Simulation summary

Formula	Symmetry	System	Functional	Result	experiment
Ti3Y2O9	Pna21	-	r²SCAN	magnetic moment per atom 0.00 μB per atom	-
lithium tetrahydroberyllate	Pmn21	spin-unpolarized	r²SCAN	average volume per atom 9.3 Å³/atom	Li2BeH4 (P21/c): volume = 8.76 Å³/atom (293 K, diffraction)
Ge23Si4	Imma	-	r²SCAN+rVV10	E_form 0.00 eV/atom	-
Cd2SeBr2	R-3m	-	a fit to the RPA's screening (on r²SCAN's bands)	screening parameter 1.23 Å⁻¹	-
BeOsW	Ima2	-	r²SCAN	E_form -0.24 eV/atom	-
NbNaO2	P63/mmc	-	r²SCAN, averaged at 300 K	direction-averaged hole mass 0.73 m_e	-
Ru3YB2	P6/mmm	-	r²SCAN	magnetic moment per atom 0.00 μB per atom	-
Bi2YO3Cl3	P21/m	-	HSE06	theoretical direct band gap 4.38 eV	-
Bi5La3Li	P63/mcm	-	PBEsol, Reuss's bound at 300 K	Reuss lower bound on the bulk modulus at T = 300 K from GGA-PBEsol 48.3 GPa	-
ZnNi5Se	P4/mmm	-	r²SCAN	average volume per atom 12.0 Å³/atom	-
lead squarate	C2/m	-	HSE06	theoretical energy gap 2.89 eV	-
GaCs2BrF4	P4/mmm	-	HSE06	theoretical direct band gap 4.14 eV	-
gamma-tellurium dioxide	-	-	DD-r²SCANH with spin-orbit coupling	theoretical energy gap 5.17 eV	TeO2 (α, P41212): optical gap = 3.75 eV
hafnium carbodiimide	Pnnm	-	r²SCAN+rVV10	lowest zone-centre optical mode frequency 35 1/cm; maximum zone-center phonon frequency with LO-TO splitting 2317 1/cm	-
KMnP	P4/nmm	-	r²SCAN+rVV10	average volume per atom 22.3 Å³/atom	volume = 23.36 Å³/atom (diffraction)
InMgSc2	Fm-3m	-	r²SCAN	E_form -0.35 eV/atom	-
BeAsH	R3m	-	PBE	magnetic moment per atom 0.00 μB per atom	-
zircon-type tantalum borate	-	-	r²SCAN	maximum phonon frequency ω_max at the Gamma point (no NAC) 1004 1/cm; frequency of the most intense Raman mode in the 700–1400 cm⁻¹ range 982 1/cm; absolute Raman efficiency of the dominant line in the 700–1400 cm⁻¹ window 228.9 10⁻⁹ per cm and steradian; total Raman scattering efficiency in the 700–1400 cm⁻¹ range (excluding LO modes) 353.1 10⁻⁹ per cm and steradian; area of the most intense Raman band in the 700–1400 cm⁻¹ range as a percentage of the full-spectrum area 34 %	-
CuSrGe3	I4mm	-	r²SCAN	theoretical energy gap 0.00 eV	-
Hg2CsI5	I4/mcm	-	r²SCAN+rVV10, averaged at 300 K	direction-averaged hole mass 2.24 m_e	-
MgIrGa2	P42/mnm	-	PBE	magnetic moment per atom 0.00 μB per atom	-
ZnCd2Li2	R-3m	-	PBEsol	E_form -0.21 eV/atom	-
CdLa2H2	I4/mmm	-	PBEsol	resistivity ρ at 300 K 48.4 μΩ-cm	-
YHI2	P3m1	-	r²SCAN+D4	mass density 5.25 g/cc; signed distance to the hull of all other phases (positive above) 269 meV per atom	-